| formula | symmetry | theory | electronic part of the relative permittivity at the r²SCAN level | expt. |
|---|---|---|---|---|
| w-boron nitride | P63mc | r²SCAN | 4.44 | BN (F-43m): electronic permittivity 4.5 |
| GaAlTeS | P63mc | r²SCAN | 6.93 | - |
| MgAl2O4 | Pmn21 | r²SCAN | 2.59 | MgAl2O4 (Fd-3m): electronic permittivity 2.96 (square of refractive index) |
| double perovskite LiBa2ReO6 | - | r²SCAN | 4.30 | - |
| Cd4 Hg2 Te7 Tl2 | Cm | r²SCAN | 10.37 | - |
| LiSrCuGeSe4 | I-4 | r²SCAN | 6.83 | - |
| protoenstatite (magnesium metasilicate) | - | r²SCAN | 2.68 | MgSiO3 (Pbca): electronic permittivity 2.69 (along b, 60 K, polarised infrared reflectance) |
| AlPO4 | I41 | r²SCAN | 2.26 | AlPO4 (P3221): electronic permittivity 2.35 (along c, optical value quoted from Weber's handbook) |
| yttrium oxide | I-42d | r²SCAN | 3.81 | Y2O3 (Ia-3): electronic permittivity 3.7 (square of refractive index) |
| Cd1 Cu1 In1 Mg1 Se4 | Pc | r²SCAN | 6.95 | - |
| potassium stannate | Pnma | r²SCAN | 2.91 | - |
| thallium gallium diselenide | Cc | r²SCAN | 7.46 | TlGaSe2 (C2/c): electronic permittivity 7.84 (in the basal plane, 300 K, Wemple-DiDomenico fit to the visible and near-infrared index) |
| sulfur | I222 | r²SCAN | 4.29 | - |
| InVO4 | P21 | r²SCAN | 6.37 | - |
| Al3 Mg3 N5 | P1 | r²SCAN | 4.42 | - |
| As9 Si1 | C2/m | r²SCAN | 4.68 | - |